{"compound": "ScGe2BiTe5", "space_group": "P3m1", "system": "-1% biaxial strain in the (0001) plane", "method": "rev-vdW-DF2", "volume [Å³/atom]": 29}
{"compound": "C6H18SSi2", "space_group": "C2/c", "observed": "volume = 10.43 Å³/atom (100 K, diffraction)", "method": "rVV10", "volume [Å³/atom]": 10}
{"compound": "ZnAs2Te", "space_group": "R3m", "method": "r²SCAN+D3(BJ)", "volume [Å³/atom]": 25}
{"compound": "LuGa2Al4P7", "space_group": "Imm2", "system": "at 2 GPa", "method": "DFT-PBEsol", "direction-averaged hole mass mh (harmonic mean) [m0]": 0.488}
{"compound": "As4Al2NSb5", "space_group": "Pm", "method": "MACE-MPA-0 (machine-learned potential)", "remark": "doubtful: it relaxed to a cell whose proportions differ from the given one's by over 8%", "E_f [eV atom⁻¹]": 0.2}
{"compound": "CuAlSeTe", "space_group": "R3m", "method": "DFT-r2SCAN", "volume [Å³/atom]": 25}
{"compound": "ordered Ge0.5Si0.5O2", "space_group": "I41md", "system": "+3% biaxial strain in the (001) plane", "method": "PBEsol+D3(BJ)", "E(ε) − E(0) [meV per atom]": 19.14, "⟨σ∥⟩ (tension positive) [GPa]": 11.38}
{"compound": "Pt7Ni2", "space_group": "P-31m", "system": "spins alternating (0001) planes", "method": "DFT-r2SCAN", "average DOS within approximately ±0.4 eV of the Fermi level [states/eV per atom]": 0.919, "maximum local spin moment [μ_B]": 1.188}
{"compound": "Nb2WCo4Ni", "space_group": "Pmmm", "method": "PET-OMat-S (machine-learned potential)", "volume [Å³/atom]": 13}
{"compound": "ZrWN2", "space_group": "P-6", "method": "MACE-MPA-0 (machine-learned potential)", "stiffness matrix element C11 [GPa]": 238.5, "stiffness matrix element C12 [GPa]": 279.9, "stiffness matrix element C13 [GPa]": 168.8, "stiffness matrix element C33 [GPa]": 385.7, "stiffness matrix element C44 [GPa]": 84.60}
{"compound": "CBrF3", "space_group": "Cmc21", "method": "SevenNet-l3i5+D3(BJ) (machine-learned potential)", "E_f [eV atom⁻¹]": -1.4}
{"compound": "MoCl4", "space_group": "Cmmm", "method": "DFT (LDA)", "net magnetization [Bohr magnetons per atom]": 0.0}